P2Se5 (space group P2_1/c, No. 14) / HSEsol / formation enthalpy -0.04 eV/atom
β-Cs2SO4 / HSE06+D3 / formation enthalpy -2.06 eV/atom; vs expt.: formation enthalpy -1443 kJ/mol, or -2.1366 eV/atom (298 K)
yttrium gold germanide YAuGe (space group P6_3mc, No. 186) / vdW-DF2 / formation enthalpy -0.75 eV/atom
berthierite (FeSb2S4) / HSE06 / formation enthalpy -0.41 eV/atom; vs expt.: formation enthalpy -256.2 kJ/mol (298.15 K, critical compilation of equilibrium and calorimetric data)
gold chloride AuCl3 (space group P2_1/c, No. 14) / r2SCAN0 / formation enthalpy -0.38 eV/atom; vs expt.: formation enthalpy -28 kcal/mol, or -0.304 eV/atom (298 K)
phase II CsNO3 / vdW-DF3-opt2 / formation enthalpy -1.16 eV/atom; vs expt.: formation enthalpy -494.2 kJ/mol (II, 298 K)
rock-salt VN (space group Fm-3m, No. 225) / r2SCAN-L / formation enthalpy -1.13 eV/atom; vs expt.: formation enthalpy -217.3 kJ/mol, or -1.126 eV/atom (B1)
Ni2Si (space group Pnma) / BLYP (remark: it relaxed far from the starting structure) / formation enthalpy -0.36 eV/atom; vs expt.: formation enthalpy -141 kJ/mol, or -0.486 eV/atom (thermochemical value of Oelsen and Samson-Himmelstjerna)
Zr5Ge3 (space group P63/mcm) / MACE-MPA-0 (a learned potential that was trained on PBE), at its own relaxed structure and not DFT's / formation enthalpy -0.80 eV/atom
Fe2CoGa (space group F-43m) / PET-OMat (a learned potential that was trained on PBE), at its own relaxed structure and not DFT's / formation enthalpy -0.14 eV/atom
cesium chromium oxide Cs2CrO4 (space group Pnma, No. 62) / r2SCAN0 / formation enthalpy -1.91 eV/atom; vs expt.: formation enthalpy -341.45 kcal/mol (298.15 K, solution calorimetry)
YbB6 (space group Pm-3m) / r2SCAN+rVV10, corrected for spin-orbit coupling / formation enthalpy -0.49 eV/atom
NaCl-type LaSe / r2SCAN / formation enthalpy -2.25 eV/atom; vs expt.: formation enthalpy -405 kJ/mol (cubic, 298 K)
β-MgMoO4 / optB86b-vdW / formation enthalpy -2.45 eV/atom; vs expt.: formation enthalpy -1400.8 kJ/mol (298 K)
θ-CuAl2 (space group I4/mcm, No. 140) / BEEF-vdW / formation enthalpy -0.13 eV/atom; vs expt.: formation enthalpy -40.2 kJ/mol (θ)
inverse spinel CoGa2O4 (space group Imma, No. 74) / LAK / formation enthalpy -1.91 eV/atom
trirutile CoTa2O6 / r2SCAN+rVV10 / formation enthalpy -2.73 eV/atom
1T-PtS2 / r2SCAN / formation enthalpy -0.43 eV/atom; vs expt.: formation enthalpy -26.64 kcal/mol (298 K)
C15 LaRh2 (space group Fd-3m) / LDA / formation enthalpy -0.68 eV/atom
spinel Fe2GeO4 / r2SCAN / formation enthalpy -1.54 eV/atom
beta-Mo2N / LAK / formation enthalpy -0.24 eV/atom; vs expt.: formation enthalpy -0.283 eV per atom (at 298 K, by combustion calorimetry)
orthorhombic LiCuVO4 / revPBE+D3 / formation enthalpy -1.71 eV/atom
europium manganese oxide EuMnO3 (space group Pnma, No. 62) / PBE+U / formation enthalpy -2.61 eV/atom
1T-TiTe2 / PBEsol / formation enthalpy -0.71 eV/atom; vs expt.: formation enthalpy -50.9 kcal/mol